Simulation summary

Al3Fe3Si (space group R-3m); r2SCAN meta-GGA; B0: 181 GPa
BiRuCeO (space group P4/nmm); MACE-MPA-0 (machine-learned potential); B0: 100 GPa
spinel Co3Se4; DFT (PBEsol); B0: 129 GPa
NiCuAl4 (space group C2/m); MACE-MPA-0 (machine-learned potential); B0: 114 GPa
CO2 (space group P42/mnm); rVV10; B0: 10 GPa [measured: CO2 (I, Pa-3): bulk modulus = 6.1 GPa]
HgFe5 (space group Cmmm); DFT (PBEsol); B0: 172 GPa
InHf2Si2 (space group Immm); PET-OMat-S (machine-learned potential); B0: 116 GPa
Al2MoNb3C2 (space group P3m1); HSE12s; B0: 199 GPa
Au5Ta (space group Cmmm); DFT (PBEsol); B0: 185 GPa
PdAuBi2 (space group P-3m1), at 2 GPa; r2SCAN meta-GGA; B0: 99 GPa
Ni3Pt2Co2 (space group C2/m); EAM (force field); B0: 203 GPa
CdPb2STe2 (space group I4/mmm); SevenNet-0 (machine-learned potential); B0: 26 GPa
Ca2BO3F (space group R-3c); r2SCAN meta-GGA; B0: 56 GPa
Au2CuSn3 (space group R-3c); r2SCAN meta-GGA; B0: 87 GPa
USb (space group Fm-3m); SevenNet-l3i5 (machine-learned potential); B0: 69 GPa [measured: bulk modulus = 72.7 GPa (X-ray powder diffraction in a diamond-anvil cell)]
MgSr2S3 (space group P-3m1); r2SCAN meta-GGA; B0: 59 GPa
Ga2B4AsSb5 (space group Pmm2); MACE-MPA-0 (machine-learned potential); B0: 89 GPa
Cu15Ir (space group P-6m2); SevenNet-0 (machine-learned potential); B0: 148 GPa
CSe2 (space group P42/mnm); PET-OMAD-S+D3(BJ) (machine-learned potential); B0: 12 GPa
AlV2 (space group I4/mmm), in the Nb2Al lattice; PET-OMat-S (machine-learned potential); B0: 43 GPa
RhCdBr6 (space group R-3); SevenNet-0 (machine-learned potential); B0: 18 GPa
Pt3YbB2 (space group P6/mmm); PET-OMat-S (machine-learned potential); B0: 210 GPa
Ca2MgSO6 (space group Fm-3m); SevenNet-0 (machine-learned potential); B0: 160 GPa
Al3Ag3Ni (space group R3m); PET-OMat-S (machine-learned potential); B0: 96 GPa